According to CHGNet 0.3.0 (machine-learned potential), Cu₂NiO₂ [P3̄m1] (remark: doubtful: it relaxed to a cell whose proportions differ from the given one's by over 8%) has a volume of 10.2 Å³/atom.
According to PBEsol, tristrontium diarsenide (Sr₃As₂) [P3̄m1] has a density of 4.343 g/cm³, a mean distance to the nearest neighbour of 3.130 Å, a lattice constant a of 5.206 Å, a lattice constant c of 6.722 Å and a mean distance from the As site to its 8 nearest neighbours of 3.245 Å.
According to r2SCAN, Na3TiF7 [R3m] has a shear modulus (Hill average) of 10.15 GPa, a Young's modulus (Hill average) of 28.28 GPa, an elastic constant C11 of 48.61 GPa, an elastic constant C12 of 38.18 GPa, an elastic constant C13 of 35.01 GPa and an elastic constant C33 of 99.33 GPa.
According to WC, Cu₂ZnGeSe₂STe [P1] has a density of states within about 0.4 eV of the Fermi level of 0.130 states/eV per atom.
At the RS-DDH level, Be₃MgSeTe₃ [R3m] shows a theoretical band gap of 2.43 eV.
According to MACE-MPA-0 (machine-learned potential), ordered In₀.₆Al₀.₄P₀.₄As₀.₆ [Imm2] (+4.5% shear deformation between [100] and [001]) (remark: without LO-TO splitting) has a top optical phonon of 381 cm-1.
According to SCAN0, tetragonal strontium tungsten oxide (ε_[110] = -1.6%, uniaxial) has a theoretical band gap of 7.09 eV.
At the HSE06 level, Zr2TaC2 [C2/c] shows a theoretical band gap of 0.00 eV.
According to PBEsol, Ba₂HfSe₄ [I4/mmm] has a theoretical band gap of 0.37 eV.
According to PBEsol, CuYCl₄ [I4̄] (remark: doubtful: it relaxed to a cell whose proportions differ from the given one's by over 8%) has a static permittivity of 5.8.
At the HSE06 level, β-cristobalite SiO2 [I-42d] (+2.4% shear strain between [110] and [001]) shows a theoretical smallest direct gap of 7.690 eV. In experiments on unstrained SiO2 (P42/mnm), the optical gap is 8.75 eV (single crystal, 290 K, optical absorption threshold).
At the RPA@r2SCAN level, CuNiP [F4̄3m] shows an energy of formation of -0.18 eV/atom.
According to HSEsol, Ag₂CdSe₄ [I4₁/a] (pressurized to 6 GPa) has a volume of 20.3 Å³/atom.
According to r2SCAN, AgAlSe2 [P3m1] (-0.75% uniaxial strain along [1-100]) (remark: without LO-TO splitting) has a top optical phonon of 364 cm-1.
According to HSE06, ordered TiS₀.₄Se₁.₂Te₀.₄ [P3m1] (biaxial ε∥ = -1%, (0001) plane) has a theoretical band gap of 0.00 eV.
At the PBE0 level, thortveitite-type scandium digermanate shows a theoretical band gap of 7.09 eV.
According to PBEsol, CaPd₂P₄ [I4/mmm] (cell parameters taken from BaPd₂P₄) (remark: without LO-TO splitting) has a top optical phonon of 506 cm-1.
According to PBEsol, dilithium peroxide (LiO) [C2/m] (pressurized to 6 GPa) has a volume of 8.2 Å³/atom. Measurements on LiO (P63/mmc) at ambient pressure find a volume of 8.47 Å³/atom (diffraction).
At the r2SCAN level, Ba₂CaF₆ [Immm] (cell parameters taken from Ba₂PbF₆) shows a mean distance to the nearest neighbour of 2.526 Å and a mean distance from the Ca site to its 8 nearest neighbours of 2.506 Å.
At the PBEsol level, Ni₃Zn₂Al [Cmmm] shows a density of states within about 0.2 eV of the Fermi level of 0.425 states/eV per atom, a shear modulus (Hill average) of 70.48 GPa, a Young's modulus (Hill average) of 186.1 GPa, a Poisson's ratio (Hill average) of 0.320, a longitudinal speed of sound in a polycrystal of 5.773 km/s and a transverse speed of sound in a polycrystal of 2.969 km/s.
At the PBEsol level, GeHfO₄ [P2₁/c] shows a theoretical smallest direct gap of 2.587 eV.
According to WC, KSnS₃ [P1̄] (biaxial ε∥ = -1.5%, (001) plane) has a volume of 27.0 Å³/atom.
At the LAK level, ordered W₀.₅Mo₀.₅Pt [I4/mmm] shows a density of states within about 0.2 eV of the Fermi level of 0.719 states/eV per atom and a mean Fermi velocity of 3.908 10⁵ m/s.
According to OFR2, In2GaP3 [R3] has a hole mass (harmonic mean over directions) of 0.206 m_e.